Within a learned potential, at 300 K with vibrations, on a structure that the potential relaxed and DFT didn't, Zr3Ti2Ir3N in P63/mcm, #193 is found to have a volume at 300 K from a machine-learned potential including vibrational effects of 15.82 Å3/atom.

Within a learned potential, at 300 K with vibrations, on a structure that the potential relaxed and DFT didn't, BaRh4Sb12 in Im-3, #204 is found to have a volume at 300 K from a machine-learned potential including vibrational effects of 24.04 Å3/atom.

Within a learned potential, at 300 K with vibrations, on a structure that the potential relaxed and DFT didn't, HoScB4 in Pmmm, #47 is found to have a volume at 300 K from a machine-learned potential including vibrational effects of 11.00 Å3/atom.

Within a learned potential, at 300 K with vibrations, on a structure that the potential relaxed and DFT didn't, Zr5Bi3As in P63/mcm is found to have a volume at 300 K from a machine-learned potential including vibrational effects of 22.08 Å3/atom.

Nb5Co3B10 in C2/m, #12 was studied in a learned potential, at 300 K with vibrations, on a structure that the potential relaxed and DFT didn't, where its volume at 300 K from a machine-learned potential including vibrational effects equals 9.47 Å3/atom.

Sr3Mg3CuHg2 in P-62m was studied in a learned potential, at 300 K with vibrations, on a structure that the potential relaxed and DFT didn't, where its volume at 300 K from a machine-learned potential including vibrational effects equals 28.29 Å3/atom.

Pt2AlTaO8 in Cmm2, #35 was studied in a learned potential, at 300 K with vibrations, on a structure that the potential relaxed and DFT didn't, where its volume at 300 K from a machine-learned potential including vibrational effects equals 10.53 Å3/atom.

As measured, CaCN2 (R-3m) has a volume of 14.54 Å³/atom (diffraction). Within a learned potential, at 300 K with vibrations, on a structure that the potential relaxed and DFT didn't, calcium cyanamide in Pnnm, #58 is found to have a volume at 300 K from a machine-learned potential including vibrational effects of 13.86 Å3/atom.

YRu2Si2 in I4/mmm, #139 was studied in a learned potential, at 300 K with vibrations, on a structure that the potential relaxed and DFT didn't, where its volume at 300 K from a machine-learned potential including vibrational effects equals 16.43 Å3/atom.

Zr3Ta2Al3B in P63/mcm, #193 was studied in a learned potential, at 300 K with vibrations, on a structure that the potential relaxed and DFT didn't, where its volume at 300 K from a machine-learned potential including vibrational effects equals 17.46 Å3/atom.

Within a learned potential, at 300 K with vibrations, on a structure that the potential relaxed and DFT didn't, LuPdBC in P4/nmm is found to have a volume at 300 K from a machine-learned potential including vibrational effects of 13.00 Å3/atom.

Within a learned potential, at 300 K with vibrations, on a structure that the potential relaxed and DFT didn't, MgPd6BBi in F-43m is found to have a volume at 300 K from a machine-learned potential including vibrational effects of 15.22 Å3/atom.

Within a learned potential, at 300 K with vibrations, on a structure that the potential relaxed and DFT didn't, LiMoF4 in Cmmm, #65 is found to have a volume at 300 K from a machine-learned potential including vibrational effects of 11.93 Å3/atom.

BeB2C2 in Pbcm was studied in a learned potential, at 300 K with vibrations, on a structure that the potential relaxed and DFT didn't, where its volume at 300 K from a machine-learned potential including vibrational effects equals 7.86 Å3/atom.

Within a learned potential, at 300 K with vibrations, on a structure that the potential relaxed and DFT didn't, ScZr3Nb2Sn3 in P63/mcm is found to have a volume at 300 K from a machine-learned potential including vibrational effects of 20.82 Å3/atom.

zirconium monogermanide in Cmcm, #63 was studied in a learned potential, at 300 K with vibrations, on a structure that the potential relaxed and DFT didn't, where its volume at 300 K from a machine-learned potential including vibrational effects equals 19.62 Å3/atom.

Within a learned potential, at 300 K with vibrations, on a structure that the potential relaxed and DFT didn't, Sm3Er3Tl2 in Im-3m is found to have a volume at 300 K from a machine-learned potential including vibrational effects of 27.76 Å3/atom.

LaPdGe in Imm2, #44 was studied in a learned potential, at 300 K with vibrations, on a structure that the potential relaxed and DFT didn't, where its volume at 300 K from a machine-learned potential including vibrational effects equals 21.57 Å3/atom.

Pd2Cu3Zn4In in R-3m, #166 was studied in a learned potential, at 300 K with vibrations, on a structure that the potential relaxed and DFT didn't, where its volume at 300 K from a machine-learned potential including vibrational effects equals 14.21 Å3/atom.

Nb3AsTe3 in P63/m, #176 was studied in a learned potential, at 300 K with vibrations, on a structure that the potential relaxed and DFT didn't, where its volume at 300 K from a machine-learned potential including vibrational effects equals 23.88 Å3/atom.

Hf3Nb2Ga3H in P63/mcm, #193 was studied in a learned potential, at 300 K with vibrations, on a structure that the potential relaxed and DFT didn't, where its volume at 300 K from a machine-learned potential including vibrational effects equals 16.47 Å3/atom.

Within a learned potential, at 300 K with vibrations, on a structure that the potential relaxed and DFT didn't, BaAu4As12 in Im-3, #204 is found to have a volume at 300 K from a machine-learned potential including vibrational effects of 21.51 Å3/atom.

La4Te3 in I-43d was studied in a learned potential, at 300 K with vibrations, on a structure that the potential relaxed and DFT didn't, where its volume at 300 K from a machine-learned potential including vibrational effects equals 31.14 Å3/atom.

Experimentally, CoAs (Pnma) has a volume of 13.52 Å³/atom (diffraction). CoAs in Pnma was studied in a learned potential, at 300 K with vibrations, on a structure that the potential relaxed and DFT didn't, where its volume at 300 K from a machine-learned potential including vibrational effects equals 13.29 Å3/atom.